formula, symmetry, case, functional, remark, result, observed
Pd2RbK3H4, "Amm2, no. 38", -, r²SCAN, -, enthalpy of formation -0.31 eV per atom, -
Rb2ClBr, "P4/mmm, no. 123", -, r²SCAN, without LO-TO splitting, highest phonon wavenumber at q = 0 (without LO–TO splitting) 108 cm^-1, -
LaAl2Ca, "Fm-3m, no. 225", -, MN12-L, -, mean density of states in a window of roughly ±0.2 eV centred on E_F 0.680 states/eV per atom; mean magnitude of the group velocity on the Fermi surface 4.715 10⁵ m/s, -
Pt3In, I4/mmm, -, HSEsol+SOC, -, mean density of states in a window of roughly ±0.2 eV centred on E_F 0.409 states/eV per atom, -
AgMgSr, "I4/mmm, no. 139", -, WC, -, enthalpy of formation -0.25 eV per atom, -
chalcopyrite GaLiSe2, -, -, WC, -, V/N 23.3 Å³ per atom, GaLiSe2 (Pna21): volume = 22.98 Å³/atom (diffraction)
NbPd2, Immm, -1% biaxial strain in the (100) plane, GGA-PBEsol, -, V/N 15.1 Å³ per atom, -
WCaBa2O6, "C2/m, no. 12", "uniaxial [001] strain of +2%, laterally clamped", r²SCAN, -, static dielectric constant ε_0 28.2, -
In4AlPSb4, R3m, -, PET-OMAD-S (machine-learned potential), -, V/N 31.5 Å³ per atom, -
AlGa2NAs2, "Cm, no. 8", -, GGA-PBEsol, -, incompressibility 90 GPa, -
SiO2, Cc, -, GGA-PBEsol, -, Debye temperature from elastic constants 424.0 K, SiO2 (phase not stated): Debye temperature = 586 K (single crystal)
TiV2MoO6, R3, +1.2% biaxial strain in the (11-20) plane, MS-B86bl, doubtful, net magnetic moment μ 0.20 μ_B/atom, -
ScNi, Pm-3m, -, LDA, -, V/N 14.7 Å³ per atom, volume = 15.94 Å³/atom (diffraction)
Ga5As4Sb, "R3m, no. 160", under 1.5 GPa pressure, LDA, -, theoretical bandgap 0.00 eV, -
Sr5N2S2, "C2/m, no. 12", -, mBEEF, -, V/N 25.6 Å³ per atom, -
InSc5N6, "Pmmm, no. 47", -, r²SCAN, without LO-TO splitting, highest phonon wavenumber at q = 0 (without LO–TO splitting) 648 cm^-1, -